Calculated properties

## monoclinic Pt4Co4Si3Ge [Pm]
DFT (r2SCAN) results
formation energy: -0.4 eV/atom

## trigonal ZnO (zinc oxide) [P3m1], +1.2% equibiaxial strain in (0001)
DFT (PBEsol) results
calculated band gap: 0.6 eV
observed: unstrained ZnO (P63mc): band gap 3.37 eV (powder, 10 K, photoluminescence)

## monoclinic MgCdB4 [Cm]
BLYP results
remark: doubtful: it includes the strain energy of another functional's geometry
formation energy: 0.2 eV/atom

## Ba2Mg4CoPt [Amm2], Amm2 order with 67% unlike pairs
DFT (r2SCAN) results
volume: 27 Å³/atom

## SrCaFeGeO6 [I-4m2]
WC results
magnetic moment: 0.4 μB/atom

## tetragonal CaAl2Te4 [I422]
DFT (r2SCAN) results
bulk modulus: 29 GPa

## K2BaIrO5 [Immm], -0.5% biaxial strain in the (001) plane
DFT (r2SCAN) results
density of states within about 0.2 eV of the Fermi level: 0.662 states/eV per atom
energy relative to the unstrained cell: 0.696 meV/atom
mean in-plane stress, positive in tension: -1.144 GPa

## YAuZn2Ge [I4mm]
DFT (PBEsol) results
formation energy: -0.6 eV/atom

## trigonal CaSnTeO6 [P312]
RS-DDH results
calculated band gap: 5.7 eV

## monoclinic B2Br3I3 [Pm], external pressure of 4 GPa
MACE-MPA-0+D3(BJ) (machine-learned potential) results
volume: 29 Å³/atom

## Sc2SbTe [Pmmn], on the lattice of Sc2SbSe
optB88-vdW results
density of states within about 0.2 eV of the Fermi level: 0.470 states/eV per atom

## Sn2Cd2SeTe3 [P3m1]
rev-vdW-DF2 results
density: 5.109 g/cm³
mean distance to the nearest neighbour: 2.830 Å
lattice constant a: 4.418 Å
lattice constant c: 17.77 Å
mean distance from the Cd site to its 3 nearest neighbours: 2.660 Å

## ScZrBi [P4/nmm]
DFT (r2SCAN) results
lowest optical phonon at the zone centre (negative if imaginary): 64.43 cm⁻¹

## orthorhombic PtAgCuAl [Pmmm], +0.8% equibiaxial strain in (001)
DFT (r2SCAN) results
volume: 14 Å³/atom

## Cr2TaZrC4 [P2/m]
MACE-MPA-0 (machine-learned potential) results
remark: not the ground state
bulk modulus: 270 GPa

## orthorhombic GeSiC [Ima2], external pressure of 3 GPa
SOGGA results
density of states within about 0.2 eV of the Fermi level: 0.365 states/eV per atom

## tetragonal Sr4CaZn [P4/mmm]
DFT (PBEsol) results
calculated band gap: 0.0 eV

## tetragonal Mn5Mo2 [I4/mmm]
hybrid DFT (HSE06) results
density of states within about 0.2 eV of the Fermi level: 0.577 states/eV per atom
spin polarisation near the Fermi level: -5.38 %
largest spin moment on one atom: 4.334 μB

## monoclinic PbSi4O9 [C2]
HISS results
calculated smallest direct gap: 5.556 eV

## BaSrBi4O12 [C2/m]
DFT (r2SCAN) results
lattice constant a: 12.46 Å
lattice constant b: 9.713 Å
lattice constant c: 5.604 Å
density: 6.865 g/cm³
mean distance to the nearest neighbour: 2.169 Å
β of the conventional cell: 116.7 °

## trigonal Hf4WSe5Te5 [P3m1]
rev-vdW-DF2 results
remark: doubtful: the average over energy may be far from the value at the Fermi level itself, and can even change the other way
density of states within about 0.4 eV of the Fermi level: 0.352 states/eV per atom

## TlPrCdSe3 [Cmcm]
DFT (PBEsol) results
magnetic moment: 0.3 μB/atom

## trigonal Zr2Ni12Si7 [P-3], -1.2% equibiaxial strain in (11-20)
DFT (r2SCAN) results
volume: 12 Å³/atom

## triclinic C4H5N3O5 [P-1]
HLE16 results
remark: doubtful
electron effective mass: 8.62 m_e

## triclinic Pb4H6Cl10Si4 [P-1], -3.6% uniaxial strain parallel to [100]
B3PW91 results
calculated smallest direct gap: 3.352 eV

## rhombohedral CsOsF6 (cesium hexafluoroosmate(V)) [R-3m]
hybrid DFT (HSE06) results
calculated band gap: 3.6 eV

## hexagonal Zr3Pd2PtIn3 [P-62m]
DFT (r2SCAN) results
density: 9.678 g/cm³
mean distance to the nearest neighbour: 2.800 Å
lattice constant a: 7.465 Å
lattice constant c: 3.648 Å
mean distance from the Zr site to its 13 nearest neighbours: 3.144 Å

## monoclinic TaWMoS6 [Cm], -1% equibiaxial strain in (001)
r²SCAN+D3(BJ) results
lattice constant a: 12.11 Å
lattice constant b: 3.199 Å
lattice constant c: 9.599 Å
density: 6.721 g/cm³
mean distance to the nearest neighbour: 2.410 Å
shortest distance from Ta to its first shell of neighbours: 2.430 Å

## tetragonal FeCo8 [I4/mmm], +2% uniaxial strain parallel to [110]
hybrid DFT (HSE06) results
calculated band gap: 0.0 eV

## rhombohedral Ba2LaTaO6 [R-3], +0.75% uniaxial strain parallel to [1-100]
evGW0@r²SCAN results
remark: doubtful: the cells may differ in a second way, such as a distortion that only some of them made, so their differences needn't come from the stated change
calculated band gap: 5.4 eV

## Au3AgIn3Sb2 [F222]
DFT (PBEsol) results
density of states within about 0.4 eV of the Fermi level: 0.332 states/eV per atom

## 2H-tungsten disulfide, strained +3.6% in shear between [11-20] and [1-100]
rVV10 results
remark: doubtful
electron effective mass: 0.57 m_e